Simulation summary

Ag8Sb in I4/mmm, (110) surface, 12.3 Å film
functional: r²SCAN
work function Φ: 4.24 eV

SrCa2Al(110) surface in No. 123, thickness t = 8.0 Å
functional: HSE
calculated electronic band gap: 0.00 eV

Y6AuAg5 in No. 10, Hg_Au, substitution level 1/4
functional: HSE
density of states N(E) averaged over approximately EF ± 0.4 eV: 0.539 states/eV per atom

HfMoZr4N6 in No. 6
functional: MACE-MPA-0 (machine-learned potential)
formation enthalpy: -1.51 eV atom⁻¹

FePd6Zn5 in No. 12
functional: PBEsol+DMFT
long-time d-shell moment in the paramagnet (maximum over sites): 2.744 μ_B
highest instantaneous on-site magnetic moment of the d electrons: 2.847 μ_B

Pb2SnSe2Te in P3m1, neutral Se-on-Te antisite, 24-atom cell, from the pure elements
functional: WC
remark: doubtful: it includes the strain energy of another functional's geometry
defect formation enthalpy ΔHf: -0.26 eV

C40 TiSi2(11-20) surface in No. 180, thickness t = 3.9 Å
functional: HISS
remark: doubtful: it includes the strain energy of another functional's geometry
surface energy γ: 1.98 J m-2

ErNi2P2 in No. 139, Zn_Ni, 25% Zn substitution
functional: GGA-PBEsol
density of states N(E) averaged over approximately EF ± 0.4 eV: 1.125 states/eV per atom
spin polarisation in the vicinity of the Fermi level: -72.99 %
net spin magnetization integrated over the cell: 4.784 μ_B
highest spin moment of any atom: 2.461 μ_B

MgHf4Zr5 in P4/mmm, (110) surface, 8.9 Å film
functional: HSE
remark: doubtful: it includes the strain energy of another functional's geometry
surface energy γ: 1.49 J m-2

Sr3Ga4(100) surface in No. 71, thickness t = 4.3 Å
functional: GGA-PBEsol
work function Φ: 2.69 eV

Ni6ZnSn in P-6m2, Ag substituting for Ni (site 2 of 2), 1 in 18
functional: HSE
remark: doubtful: the cells may be in different spin or electronic states, so their differences needn't come from the stated change
density of states N(E) averaged over approximately EF ± 0.4 eV: 0.256 states/eV per atom
spin polarisation in the vicinity of the Fermi level: -10.35 %
net spin magnetization integrated over the cell: 12.47 μ_B
highest spin moment of any atom: 0.938 μ_B

MgHf2Ir3 in No. 123
functional: MACE-MPA-0 (machine-learned potential)
remark: doubtful: it relaxed to a cell whose proportions differ from the given one's by over 8%
bulk modulus K: 172 GPa

ZrCo2Al in No. 221
functional: r²SCAN
density of states N(E) averaged over approximately EF ± 0.4 eV: 0.431 states/eV per atom
spin polarisation in the vicinity of the Fermi level: 34.46 %
modulus of rigidity (Hill average): 79.63 GPa
aggregate Young's modulus Y (VRH): 203.2 GPa
stiffness matrix element C11: 255.4 GPa
stiffness matrix element C12: 99.04 GPa

LaPtAs(110) surface in No. 109, thickness t = 5.9 Å
functional: PET-OMat-S (machine-learned potential)
surface energy γ: 0.83 J m-2

Sc5BiSe4 in No. 71, neutral Va_Sc (site 2 of 3), supercell of 30 atoms
functional: r2SCAN+SOC
density of states N(E) averaged over approximately EF ± 0.4 eV: 0.512 states/eV per atom

HfO2 in No. 60
functional: SevenNet-l3i5 (machine-learned potential)
atomic volume: 12.4 Å3/atom
measured: HfO2 (P21/c): volume 11.53 Å³/atom (diffraction)

Hg2Zn3S3Se2 in No. 160, neutral Se_S (site 1 of 3), supercell of 40 atoms
functional: HSE
calculated widest band gap in the vicinity of the Fermi level: 0.897 eV
calculated HOMO-LUMO energy gap ΔEHL: 0.897 eV

PdCu4 in No. 87
functional: PET-OMAD-S (machine-learned potential)
formation enthalpy: -0.07 eV atom⁻¹

Fe4PtNi in Pmmm
functional: r²SCAN
remark: doubtful: it relaxed to a cell whose proportions differ from the given one's by over 8%
net magnetic moment μ: 2.17 μ_B/atom

V11Ir(001) surface in No. 71, thickness t = 6.2 Å
functional: r²SCAN
work function Φ: 4.84 eV

Li3OsO4(010) surface in No. 12, thickness t = 5.8 Å
functional: r²SCAN
remark: not the ground state
calculated electronic band gap: 0.69 eV

Fe2Pd8Al(001) surface in No. 12, thickness t = 5.8 Å
functional: EAM (force field)
surface energy γ: 1.93 J m-2

Sr2CaP2O8 in R-3m, Ge substituting for P, 1 in 8
functional: PET-OMat-S (machine-learned potential)
substitution energy E_sub: 4.37 eV

Au3CuIn, slab cut parallel to the (100) plane, film thickness ~8 Å, plane indexed on the ordered lattice, Sn replacing the outermost In atoms
functional: HSE
density of states N(E) averaged over approximately EF ± 0.2 eV: 0.319 states/eV per atom

CuSnSbSe3 in No. 11
functional: SCAN+rVV10
calculated electronic band gap: 0.41 eV

La5YAs6 in No. 12, neutral Y_i, 36-atom cell, chemical potentials of the pure elements
functional: GGA-PBEsol
defect formation enthalpy ΔHf: 2.10 eV

inverse perovskite Ba3SiO(001) surface, thickness t = 3.7 Å
functional: HISS
electron affinity χ: 1.85 eV

AgAlSe2 in No. 115, Zn_Ag, substitution level 1/8
functional: r2SCAN+rVV10
substitution energy E_sub: 0.68 eV

Y2LuScO6 in P-6m2
functional: r2SCAN+D3(BJ)-ATM
formation enthalpy: -3.86 eV atom⁻¹

Cu6NbO8 in No. 225, neutral Va_O, supercell of 30 atoms
functional: r²SCAN
mean outward NN displacement Δr around the defect: -0.131 Å
greatest distance moved by any host atom: 0.405 Å

CaLa2Ag6(10-10) surface in No. 191, thickness t = 21.4 Å
functional: HSE
density of states N(E) averaged over approximately EF ± 0.2 eV: 0.576 states/eV per atom

SrAs3 in No. 12
functional: DFT-LDA
density of states N(E) averaged over approximately EF ± 0.4 eV: 0.164 states/eV per atom